| Compound | Space group | Case | Theory | Result | measured |
|---|---|---|---|---|---|
| Ga3AlO6 | P63/mcm | - | r2SCAN | net magnetic moment 0.00 μB per atom | - |
| TiGeO4 | Cmcm | - | HSE06 | computed band gap 3.11 eV | - |
| gadolinium gallium garnet (Ga5Gd3O12) | - | - | r2SCAN | formation energy -2.77 eV per atom | - |
| Mo2MnO4 | Ima2 | - | HSE06 | largest atomic moment 4.04 μB; magnetisation 0.00 T; lead of parallel spins over the best other order -8 meV per magnetic atom | - |
| V2TiO4 | P-3m1 | - | r2SCAN+U | density 4.31 g/cm³; energy above competing phases 170 meV/atom | - |
| FeCaO2 | P-421m | - | r2SCAN+U | bulk modulus 113 GPa | - |
| Cu3Ni2Fe3 | P4mm | - | r2SCAN | formation energy 0.04 eV per atom | - |
| Nb2TiO6 | P42/mnm | - | r2SCAN+U+rVV10 | formation energy -3.00 eV per atom | - |
| AlFe2ThC | Cmcm | - | r2SCAN | density 8.17 g/cm³; energy above competing phases 89 meV/atom; cohesive energy 5.52 eV/atom; states at Fermi level 0.39 per eV per atom | - |
| InNiGe | Pnma | - | r2SCAN | net magnetic moment 0.00 μB per atom | - |
| BaMoAgP3 | P21/m | - | r2SCAN | largest atomic moment 0.92 μB; magnetisation 0.00 T; lead of parallel spins over the best other order -44 meV per magnetic atom | - |
| Bi3GaTe6 | P21/c | - | r2SCAN+rVV10 | density 6.98 g/cm³; energy above competing phases 8 meV/atom; cohesive energy 2.86 eV/atom | - |
| Mo2SiO6 | Pnma | - | r2SCAN | formation energy -2.30 eV per atom | - |
| Mn2MgN2(100) surface | C2/m | - | r2SCAN | work function 3.98 eV | - |
| paramelaconite (Cu4O3) | - | - | r2SCAN+U+rVV10 | largest atomic moment 0.64 μB; magnetisation 0.00 T; lead of parallel spins over the best other order -19 meV per magnetic atom | ordered moment 0.46 μB (for Cu, on Cu²⁺, the only magnetic site, by neutron diffraction, on a natural single crystal) |
| MoCoF7 | P-1 | - | r2SCAN+U+rVV10 | volume 14.1 Å³ per atom | - |
| Rh(NO2)3 | R-3 | - | r2SCANh | formation energy -0.34 eV per atom | - |
| FeLu | Cmcm | double counting: fixed, bands: r2scan, kelvin: 600 | r2SCAN+DMFT at 600 K with a fixed double counting, paramagnetic | paramagnet's gap by DMFT 0.0 eV | - |
| SnPdNi2O5 | Pm | - | r2SCAN+U+rVV10 | largest atomic moment 1.66 μB; magnetisation 0.06 T; size of the spin polarisation at Fermi level 3 %; lead of parallel spins over the best other order -60 meV per magnetic atom | - |
| Co6RhPd | Fm-3m | - | r2SCAN | net magnetic moment 1.64 μB per atom | - |
| Sn3PtTa2 | P2/m | - | r2SCAN | formation energy -0.14 eV per atom | - |
| ScCoB4 | Pbam | - | r2SCAN | net magnetic moment 0.00 μB per atom | - |
| Co2TaHf | Fm-3m | - | r2SCAN | density 13.11 g/cm³; energy above competing phases 44 meV/atom; cohesive energy 6.21 eV/atom; states at Fermi level 0.80 per eV per atom | - |
| SnGeO | Cmcm | - | r2SCAN+rVV10 | volume 18.8 Å³ per atom | - |